Simulation summary

[PBEsol] orthorhombic barium metatitanate, pressure: 10 GPa: volume per atom = 11.9 Å³/atom; vs experiment: BaTiO3 (Amm2) at ambient pressure: volume 12.85 Å³/atom (diffraction)
[PBEsol] α-rhombohedral elemental boron, uniaxial [1-100] strain of -0.75%: volume per atom = 7.1 Å³/atom; vs experiment: unstrained B (R-3m): volume 7.32 Å³/atom (diffraction)
[PBEsol] V4TaC5 (I4/mmm): volume per atom = 9.3 Å³/atom
[r2SCAN+rVV10] Li2VBiO6 (R3): volume per atom = 10.8 Å³/atom
[PET-OMat-S (machine-learned potential)] ordered In0.625Al0.375N (C2/m): volume per atom = 11.3 Å³/atom
[PET-MAD-S 1.6 (machine-learned potential)] δ-molybdenum mononitride (P6_3mc), P = 10 GPa, initial space group P63mc: volume per atom = 9.7 Å³/atom; vs experiment: MoN (P63mc) at ambient pressure: volume 10.01 Å³/atom (diffraction)
[LDA] SnCd2Te3 (I4/mmm): volume per atom = 27.2 Å³/atom
[PBE] ordered InP0.25As0.5Sb0.25 (Amm2): volume per atom = 30.5 Å³/atom
[r2SCAN] Au7Ag (Pmmm), uniaxial [001] strain of +0.75%: volume per atom = 17.5 Å³/atom
[PET-MAD-S 1.6 (machine-learned potential)] W4CS (I-4m2): volume per atom = 13.9 Å³/atom
[MACE-MPA-0 (machine-learned potential)] Pb3C2Ge (Cm): volume per atom = 22.7 Å³/atom
[MACE-MPA-0+D3(BJ) (machine-learned potential)] Mg7ZnO8 (P2/m), -3% biaxial strain in the (010) plane: volume per atom = 9.0 Å³/atom
[SevenNet-0 (machine-learned potential)] Co3Pt2Cu3Al8 (Pmm2), biaxial ε∥ = +2.4%, (001) plane: volume per atom = 13.1 Å³/atom
[PET-OMat-S (machine-learned potential)] AgNiPI (R3m): volume per atom = 21.1 Å³/atom
[PBEsol] 1T-palladium ditelluride, pressure: 6 GPa: volume per atom = 22.9 Å³/atom; vs experiment: PdTe2 (P-3m1) at ambient pressure: volume 23.90 Å³/atom (113 K, diffraction)
[EAM (force field)] B2 NiAl (Pm-3m), at 10 GPa: volume per atom = 10.8 Å³/atom; vs experiment: NiAl (Pm-3m) at ambient pressure: volume 11.96 Å³/atom (diffraction)